At the AM05 level, Ga2AlAs3 (P1) shows a theoretical largest gap near EF of 0.480 eV and a theoretical gap between the highest occupied and lowest unoccupied levels of 0.480 eV.
According to SevenNet-l3i5+D3(BJ) (machine-learned potential), the (112̄0) surface plane of hexagonal KSrCO₃F (P6̄m2, no. 187) (thickness t = 7.8 Å) has a γ_surf of 0.57 J/m2.
At the PBE+D3(BJ) level, I substituting for Se in In2SeS (R3m) (1 in 7) (remark: doubtful) shows a net spin magnetic moment per cell of 0.019 μB and a largest local spin magnetic moment μ_spin of 0.001 μB.
At the PBE level, triclinic La₂B₄O₈BrCl (P1, no. 1) (remark: doubtful: it includes the strain energy of another functional's geometry) shows an enthalpy of formation of -2.70 eV/atom.
At the r2SCAN level, a nitrogen-for-oxygen substitution in tetragonal Mg₂ZrO₄ (I4̄2d, no. 122) (3.12% N-doped) shows a lattice parameter a of 7.279 Å, a lattice constant c of 7.201 Å, a ⟨dNN⟩ (dopant site, 3-fold coordination) of 2.065 Å and a change in cell volume per atom of 0.587 %.
According to LDA, wurtzite indium phosphide (P6₃mc, no. 186) has a lattice parameter a of 4.116 Å and a lattice constant c of 6.757 Å. When InP (P63mc) is measured, a = 4.142, c = 6.801 Å (nanostructure, X-ray diffraction).
At the HSE06@PBE level, neutral antisite magnesium on the cadmium sublattice in rhombohedral MgCdTe₂ (R3m, no. 160) (calculated in a cell of 28 atoms) shows a theoretical largest gap near EF of 2.150 eV and a theoretical gap between the highest occupied and lowest unoccupied levels of 2.150 eV.
At the MS2 level, an indium-for-tin substitution in a sheet of tin monoxide (25% In-doped) (remark: doubtful) shows a DOS near EF (about ±0.4 eV) of 0.355 states/eV per atom.
According to BLYP, the (111) surface plane of L12 VPt₃ (thickness t = 8.9 Å) has a DOS near EF (about ±0.2 eV) of 1.183 states/eV per atom, a spin polarisation near the Fermi level of 59.73 % and a largest local spin magnetic moment μ_spin of 1.430 μB.
At the PBE+D3(BJ) level, tetragonal RuPd₄AlI₂ (I4/mmm, no. 139) shows an enthalpy of formation of -0.36 eV/atom.
According to PBEsol, CoCuAl2 (P4/mmm) has an enthalpy of formation of -0.42 eV/atom.
According to PET-OMat-S (machine-learned potential), neutral antisite arsenic on the aluminum sublattice (site 1 of 2) in monoclinic Ga₂AlAs₂Sb (Cm, no. 8) (pure-element reservoirs, 36-atom supercell) has a formation enthalpy of 1.80 eV.